Crystal & Space group & System & Theory & Result & measured \\
\hline
ScNbO4 & I41/a & no spin & r²SCAN & density 5.11 g/cm3; cohesive energy (E$_{coh}$) 6.97 eV per atom & - \\
LaSeS & P21/c & - & r²SCAN & volume 24.6 Å^3/atom & - \\
Co4Ni & R-3m & - & r²SCAN & volume 11.0 Å^3/atom & - \\
Ba$_{3}$O$_{9}$Pa$_{2}$Sr & #164 & - & HSE & theoretical energy gap 5.29 eV & - \\
Ge$_{2}$O$_{4}$Sr$_{3}$Te$_{3}$ & #160 & - & r²SCAN+rVV10 & ΔH$_{f}$ -2.02 eV per atom & - \\
B$_{2}$Mn$_{2}$Si & #194 & - & r²SCAN & density 5.51 g/cm3; energy above the lowest-energy combination of other phases 174 meV atom⁻¹; cohesive energy (E$_{coh}$) 4.90 eV per atom; electronic DOS g(E$_{F}$) 0.41 per eV per atom & - \\
cesium tetrachlorogallate & #114 & - & GGA-PBE & volume 38.8 Å^3/atom & CsGaCl4 (Pnma): volume 31.91 Å³/atom (diffraction) \\
orthorhombic AgCl$_{2}$Cs & - & - & HSEsol & volume 28.9 Å^3/atom & volume 29.84 Å³/atom (diffraction) \\
copper(I) bromide & #67 & - & HSE06+D3 & theoretical minimum direct energy gap 3.56 eV; density 4.97 g/cm3; energy above the lowest-energy combination of other phases 113 meV atom⁻¹ & CuBr (F-43m): density 5.05 g/cm³; CuBr (γ, F-43m): band gap 2.91 eV (298 K, direct) \\
SrPtTl2 & Cmcm & - & GGA-PBE & volume 26.6 Å^3/atom & - \\
C$_{3}$FeN$_{3}$Rb & #160 & - & r²SCAN & theoretical energy gap 2.63 eV & - \\
Al$_{3}$O$_{6}$Rh & #148 & gap: HSE06, wavelength: 589, thickness: 500 & an independent-particle absorption spectrum (r²SCAN+rVV10, shifted to HSE06's gap) & theoretical optical absorption edge minus bandgap 0.02 eV; polarization-dependent absorption edge shift 0.04 eV; linear absorption coefficient at a wavelength of 589 nm 0.00 per μm; maximum theoretical power conversion efficiency (PCE) of a solar absorber layer 500 nm thick 0.0 %; refractive index at a wavelength of 589 nm 2.03; birefringence at a wavelength of 589 nm 0.004 & - \\
BaYAgS3 & C2/m & - & r²SCAN+rVV10 & magnetic moment 0.00 μB per atom & - \\
F$_{6}$Hg$_{2}$Th & #72 & - & r²SCAN+rVV10 & ΔH$_{f}$ -2.95 eV per atom & - \\
AlFe$_{8}$Mn$_{3}$S$_{16}$ & #6 & - & r²SCAN & volume 17.8 Å^3/atom & - \\
Br$_{4}$CuNa$_{2}$ & #12 & - & r²SCAN & theoretical minimum direct energy gap 1.07 eV & - \\
LuAl2B6 & Immm & - & GGA-PBE & incompressibility 179 GPa & - \\
beta-chromium(II) diphosphate & - & - & r²SCAN+rVV10 & density 3.64 g/cm3; energy above the lowest-energy combination of other phases 107 meV atom⁻¹; cohesive energy (E$_{coh}$) 5.42 eV per atom & - \\
Ba3Se2Cl2 & R-3m & - & r²SCAN & volume 35.1 Å^3/atom & - \\
CuNi$_{3}$S$_{8}$Sn$_{2}$ & #44 & - & r²SCAN & density 4.78 g/cm3; energy above the lowest-energy combination of other phases 42 meV atom⁻¹; cohesive energy (E$_{coh}$) 3.88 eV per atom; electronic DOS g(E$_{F}$) 0.42 per eV per atom & - \\
C$_{2}$Co$_{16}$Ga$_{3}$Ge$_{4}$Ti$_{8}$ & #69 & - & r²SCAN & ΔH$_{f}$ -0.40 eV per atom & - \\
NaBa3Ru2O9 & P63/mmc & - & r²SCAN & theoretical energy gap 0.00 eV & - \\
MgNiP & #194 & - & r²SCAN & volume 14.8 Å^3/atom & - \\
EuF$_{6}$LiY & #149 & - & r²SCAN & volume 15.3 Å^3/atom & - \\